Benchmark for α-Hg (R-3m)

### C12
| source | value | notes |
|---|---|---|
| expt. | 28.9 GPa | rhombohedral, single crystal, 83 K |
| DFT-HSE06 | 19.86 GPa | calculated |
| DFT-PBEsol | 38.46 GPa | calculated |
| HSE03 | 19.49 GPa | calculated |

### Lattice constant c
| source | value | notes |
|---|---|---|
| expt. | 6.71 Å | solid, below melting point |
| expt. | 6.706 Å | solid mercury, hexagonal axes, below melting point |
| expt. | 6.677 Å | A10, rhombohedral, hexagonal axes |
| DFT-PBEsol | 4.495 Å | calculated |

### C33
| source | value | notes |
|---|---|---|
| expt. | 50.51 GPa | trigonal, single crystal, solid mercury |
| DFT-PBEsol | 31.16 GPa | calculated |
| DFT-HSE06 | 16.8 GPa | calculated |
| HSE03 | 16.94 GPa | calculated |

### C44
| source | value | notes |
|---|---|---|
| expt. | 12.9 GPa | trigonal, single crystal, solid mercury |
| DFT-HSE06 | 9.67 GPa | calculated |
| HSE03 | 9.56 GPa | calculated |

### Cohesive energy
| source | value | notes |
|---|---|---|
| expt. | 68 kJ/mol, or 0.705 eV per atom | solid |
| r²SCAN+rVV10 | 0.74 eV/atom | calculated |

### C13
| source | value | notes |
|---|---|---|
| expt. | 30.3 GPa | rhombohedral, single crystal, 83 K |
| HSE03 | 20.72 GPa | calculated |
| DFT-PBEsol | 38.84 GPa | calculated |
| DFT-HSE06 | 21 GPa | calculated |

### Density
| source | value | notes |
|---|---|---|
| expt. | 14.19 g/cm³ | solid |
| vdW-DF-cx | 13.74 g/cm³ | calculated |
| DFT-PBEsol | 13.28 g/cm³ | calculated |
| r²SCAN+rVV10 | 13.37 g/cm³ | calculated |

### Band gap
| source | value | notes |
|---|---|---|
| expt. | 0 eV | solid, a metal, no gap |
| DFT-PBEsol | 0.00 eV | calculated |
| vdW-DF-cx | 0.00 eV | calculated |
| DFT (LDA) | 0.00 eV | calculated |
| HSE03 | 0.00 eV | calculated |
| r²SCAN+rVV10 | 0.00 eV | calculated |
| DFT-HSE06 | 0.00 eV | calculated |
| HSEsol | 0.00 eV | calculated |
| DFT-r2SCAN | 0.00 eV | calculated |

### Lattice constant a
| source | value | notes |
|---|---|---|
| expt. | 3.464 Å | solid, below -39 C |
| expt. | 3.48 Å | A10, 177 K |
| expt. | 3.458 Å | A10, hexagonal axes |
| expt. | 3.47 Å | hR1, hexagonal axes |
| DFT-PBEsol | 3.201 Å | calculated |

### Volume
| source | value | notes |
|---|---|---|
| expt. | 23.35 Å³/atom | diffraction |
| DFT-HSE06 | 27.71 Å³/atom | calculated |
| DFT (LDA) | 24.21 Å³/atom | calculated |
| HSE03 | 27.85 Å³/atom | calculated |
| DFT-PBEsol | 23.66 Å³/atom | calculated |
| DFT-r2SCAN | 26.86 Å³/atom | calculated |
| r²SCAN+rVV10 | 24.91 Å³/atom | calculated |
| SevenNet-l3i5 (machine-learned potential) | 32.12 Å³/atom | calculated |
| vdW-DF-cx | 24.24 Å³/atom | calculated |